Computed values

[DFT (LDA)] ferroelectric orthorhombic HfO2: V/N = 11 Å³/atom [experiment: HfO2 (P21/c): volume = 11.53 Å³/atom (diffraction)]
[r²SCAN+D3(BJ)] As3PSe6 in Pm: V/N = 24 Å³/atom
[DFT-PBEsol] Sr4SbBiO in I4mm: V/N = 30 Å³/atom
[AM05] BaAg2Ga in R-3m: V/N = 26 Å³/atom
[DFT (r2SCAN)] ilmenite-type MgGeO3, (10-10) biaxial strain, ε = -3%: V/N = 9 Å³/atom [experiment: unstrained MgGeO3 (R-3): volume = 9.67 Å³/atom (diffraction)]
[PET-OMat-S (machine-learned potential)] CaAg2P in Cm: V/N = 23 Å³/atom
[SCAN] FeB in P-6m2: V/N = 8 Å³/atom [experiment: FeB (Pnma): volume = 8.23 Å³/atom (300 K, diffraction)]
[WC] TlScF6 in R-3, uniaxial [0001] strain of +1.2%: V/N = 16 Å³/atom
[MACE-MPA-0+D3(BJ) (machine-learned potential)] CuAlS2 in P63/mmc, uniaxial [11-20] strain of +1.2%: V/N = 18 Å³/atom [experiment: unstrained CuAlS2 (I-42d): volume = 18.38 Å³/atom (diffraction)]
[r²SCAN+rVV10] MgCN2 in R-3m: V/N = 7 Å³/atom
[DFT-PBEsol] Na4SSe in P4/mmm: V/N = 24 Å³/atom
[DFT (r2SCAN)] GeS2 in Pnnm: V/N = 22 Å³/atom [experiment: GeS2 (I-42d): volume = 22.88 Å³/atom (diffraction)]
[SevenNet-l3i5 (machine-learned potential)] ordered MnGe0.5Si0.5As2 in I-4 (remark: not the ground state): V/N = 24 Å³/atom
[AM05] CaMoN2 in P63/mmc: V/N = 11 Å³/atom
[PBEsol+D3(BJ)] ordered AgBr0.2I0.8 in I4/mmm: V/N = 25 Å³/atom
[PET-OMAD-S (machine-learned potential)] Nb2WAl in Fm-3m: V/N = 17 Å³/atom